DFT results

- ZrRe3N6 (P63/mcm), neutral N vacancy (V_N), N-rich regime: r²SCAN formation enthalpy 0.04 eV
- Zr2BN (Cmcm): r²SCAN magnetic moment 0.00 μB per atom
- bismuth indate (I4/m): r²SCAN B0 44 GPa
- YPt2Al (P63/mmc), (10-16) surface plane: r²SCAN E_vac − EF 3.60 eV
- lithium aluminium oxide (I41/amd): HSE V/N 7.7 A^3/atom [expt.: LiAlO2 (P41212): volume 10.52 Å³/atom (diffraction)]
- Li3Zn4SbS8 (P-4), (001) surface plane: r²SCAN surface energy σ 0.52 J m-2
- α-quartz-type gallium(III) arsenate, gap: G0W0: the Bethe-Salpeter equation (on r2SCAN's bands) Bethe-Salpeter binding energy Eb of the first singlet exciton 0.822 eV, splitting between the lowest singlet and the first non-dark singlet 0.000 meV, exciton singlet–triplet splitting 345.8 meV
- Th2Ru2In (Cmmm): GGA-PBEsol shear modulus G 39 GPa, Young's modulus E 103 GPa
- Bi4Mo2O11(O2) (P1): r2SCAN+rVV10 area-normalized exfoliation energy 33.2 meV Å⁻², exfoliation energy without dispersion correction 15.4 meV Å⁻²
- PaHfC2 (R-3m): r²SCAN ΔEf -0.78 eV/atom
- K2BaGeTe4 (P-421c): r²SCAN magnetic moment 0.00 μB per atom
- BiCu2SbSe2S2 (Pmn21): r2SCAN+D4 B0 53 GPa
- CsRh3PtGe3 (Cmmm): r²SCAN B0 56 GPa
- plumbous oxide (Imma), (011) surface plane: r²SCAN surface energy σ 0.13 J m-2
- Er3Ru2Ge3 (Cmcm): r²SCAN density ρ 9.83 g/cm^3, density of states at the Fermi level 0.36 per eV per atom
- Ni2GaSn (Pmn21): r2SCAN+rVV10 density ρ 8.99 g/cm^3, formation energy ΔEcp relative to the most competing phases 97 meV/atom, cohesive energy Ec 4.32 eV/atom, density of states at the Fermi level 0.40 per eV per atom
- NaBa5As2O (I4/mcm): r2SCAN+rVV10 (remark: the magnetic order is undecided) magnetic moment 0.10 μB per atom
- tetrachloroplumbane (C2/c): r2SCAN+rVV10 ΔEf -0.85 eV/atom
- Hf8Si5P4S (Cmcm): r²SCAN density ρ 9.23 g/cm^3, formation energy ΔEcp relative to the most competing phases 61 meV/atom, cohesive energy Ec 6.11 eV/atom, density of states at the Fermi level 0.33 per eV per atom
- chalcopyrite zinc tin nitride (I-42d): r2SCAN+rVV10 density ρ 6.57 g/cm^3, formation energy ΔEcp relative to the most competing phases 7 meV/atom, cohesive energy Ec 3.80 eV/atom
- PtCd (Pmma): r²SCAN V/N 17.1 A^3/atom
- YHf6N9 (R-3): r2SCANh ΔEf -1.86 eV/atom
- W3TeSe5 (Cm): r2SCAN+rVV10 V/N 21.7 A^3/atom
- LuSiO2N (C2/c): HSE theoretical bandgap 5.58 eV